{"formula": "ordered Hg0.25Zn0.75S", "sg": "Cm", "case": "under 1 GPa", "xc": "DFT (r2SCAN)", "remark": "without LO-TO splitting", "highest optical phonon frequency at Γ [cm-1]": 338}
{"formula": "zinc-blende magnesium telluride", "case": "under uniaxial strain of +2% in the [001] direction", "xc": "PBEsol+D3(BJ)-ATM", "remark": "without LO-TO splitting", "highest optical phonon frequency at Γ [cm-1]": 252, "experiment": "unstrained MgTe (phase not stated): zone-centre TO phonon 235 cm⁻¹ (300 K, Raman spectroscopy)"}
{"formula": "methane", "sg": "I-43m", "case": "under 2 GPa", "xc": "rVV10", "remark": "without LO-TO splitting", "highest optical phonon frequency at Γ [cm-1]": 3094}
{"formula": "SrPb2Se3", "sg": "P-3m1", "xc": "DFT (r2SCAN)", "remark": "without LO-TO splitting", "highest optical phonon frequency at Γ [cm-1]": 166}
{"formula": "V2TaSn", "sg": "Cmcm", "case": "-0.75% biaxial strain in the (001) plane", "xc": "DFT (PBEsol)", "remark": "without LO-TO splitting", "highest optical phonon frequency at Γ [cm-1]": 297}
{"formula": "B2FeNi3", "sg": "Fmm2", "xc": "DFT (r2SCAN)", "remark": "not the ground state; without LO-TO splitting", "highest optical phonon frequency at Γ [cm-1]": 504}
{"formula": "Al3GaP3Sb", "sg": "Cm", "xc": "hybrid DFT (HSE06)", "remark": "without LO-TO splitting", "highest optical phonon frequency at Γ [cm-1]": 428}
{"formula": "Ta5NbC4", "sg": "P4/m", "case": "at 6 GPa", "xc": "CHGNet 0.3.0 (machine-learned potential)", "remark": "without LO-TO splitting", "highest optical phonon frequency at Γ [cm-1]": 555}
{"formula": "RbS2Y", "sg": "P63/mmc", "xc": "DFT (r2SCAN)", "remark": "without LO-TO splitting", "highest optical phonon frequency at Γ [cm-1]": 313}
{"formula": "ordered Ga0.5In0.5S", "sg": "R3m", "xc": "DFT (PBEsol)", "remark": "doubtful: it relaxed to a cell whose proportions differ from the given one's by over 8%; without LO-TO splitting", "highest optical phonon frequency at Γ [cm-1]": 272}
{"formula": "CSi11", "sg": "Pmm2", "xc": "DFT (PBEsol)", "remark": "without LO-TO splitting", "highest optical phonon frequency at Γ [cm-1]": 709}
{"formula": "Cd4ScZr3", "sg": "I4mm", "xc": "DFT (PBEsol)", "remark": "without LO-TO splitting", "highest optical phonon frequency at Γ [cm-1]": 229}
{"formula": "trichromium silicide", "sg": "Pm-3n", "case": "biaxially strained by -1% in the (111) plane", "xc": "DFT (PBEsol)", "remark": "without LO-TO splitting", "highest optical phonon frequency at Γ [cm-1]": 437}
{"formula": "C5NbSi4", "sg": "Imm2", "xc": "DFT (r2SCAN)", "remark": "without LO-TO splitting", "highest optical phonon frequency at Γ [cm-1]": 870}
{"formula": "Nb2Cu", "sg": "P21/m", "case": "on the lattice of V2Cu", "xc": "PET-MAD-S 1.6 (machine-learned potential)", "remark": "without LO-TO splitting", "highest optical phonon frequency at Γ [cm-1]": 357}
{"formula": "Al2Se4Sr", "sg": "I422", "xc": "PET-OMat-S+D3(BJ) (machine-learned potential)", "remark": "without LO-TO splitting", "highest optical phonon frequency at Γ [cm-1]": 418}
{"formula": "LiH3N3C3O3Cl", "sg": "R3m", "xc": "DFT (PBEsol)", "remark": "without LO-TO splitting", "highest optical phonon frequency at Γ [cm-1]": 3041}
{"formula": "AgPt", "sg": "P-6m2", "xc": "DFT (PBEsol)", "remark": "without LO-TO splitting", "highest optical phonon frequency at Γ [cm-1]": 189}
{"formula": "CrFeTa2", "sg": "Fm-3m", "case": "+3% (001) biaxial strain, out-of-plane dimension fixed", "xc": "hybrid DFT (HSE06)", "remark": "without LO-TO splitting", "highest optical phonon frequency at Γ [cm-1]": 307}
{"formula": "F6MgZn2", "sg": "P-31m", "xc": "DFT (PBEsol)", "remark": "without LO-TO splitting", "highest optical phonon frequency at Γ [cm-1]": 466}
{"formula": "Mg2Zn2Se3Te", "sg": "Cm", "xc": "DFT (r2SCAN)", "remark": "without LO-TO splitting", "highest optical phonon frequency at Γ [cm-1]": 278}
{"formula": "AuF6Na", "sg": "R-3", "xc": "DFT (PBEsol)", "remark": "without LO-TO splitting", "highest optical phonon frequency at Γ [cm-1]": 618}
{"formula": "Ga3AlN2As2", "sg": "Cmm2", "xc": "DFT (PBEsol)", "remark": "without LO-TO splitting", "highest optical phonon frequency at Γ [cm-1]": 533}
{"formula": "AlScZr4", "sg": "Cmmm", "xc": "hybrid DFT (HSE06)", "remark": "without LO-TO splitting", "highest optical phonon frequency at Γ [cm-1]": 235}
{"formula": "ordered ZnS0.8Te0.2", "sg": "R3m", "xc": "DFT (PBEsol)", "remark": "without LO-TO splitting", "highest optical phonon frequency at Γ [cm-1]": 337}
{"formula": "As2K3Na6P", "sg": "Immm", "case": "biaxially strained by +1.5% in the (010) plane", "xc": "DFT (PBEsol)", "remark": "without LO-TO splitting", "highest optical phonon frequency at Γ [cm-1]": 203}
{"formula": "B2S6SnTi", "sg": "R-3", "case": "biaxially strained by -0.5% in the (0001) plane", "xc": "DFT (r2SCAN)", "remark": "without LO-TO splitting", "highest optical phonon frequency at Γ [cm-1]": 817}
{"formula": "monoclinic silicon arsenide", "sg": "C2/m", "case": "under 1.5 GPa", "xc": "HSE06+D3(BJ)", "remark": "without LO-TO splitting", "highest optical phonon frequency at Γ [cm-1]": 547}
{"formula": "CdSe7Y4", "sg": "Cm", "xc": "DFT (PBEsol)", "remark": "without LO-TO splitting", "highest optical phonon frequency at Γ [cm-1]": 222}
{"formula": "Zr3N2", "sg": "R-3m", "case": "+2.4% uniaxial strain along [1-100], other dimensions held", "xc": "DFT (r2SCAN)", "remark": "without LO-TO splitting", "highest optical phonon frequency at Γ [cm-1]": 464}
{"formula": "orthorhombic BaSi2", "sg": "Pnma", "case": "+1.6% biaxial strain in the (010) plane", "xc": "DFT (PBEsol)", "remark": "without LO-TO splitting", "highest optical phonon frequency at Γ [cm-1]": 483, "experiment": "BaSi2 (orthorhombic, Pnma): highest zone-centre phonon 486 cm⁻¹ (film, Raman microscopy)"}
{"formula": "B2 CoGa", "case": "under uniaxial strain of +2% in the [001] direction", "xc": "SG4", "remark": "without LO-TO splitting", "highest optical phonon frequency at Γ [cm-1]": 250}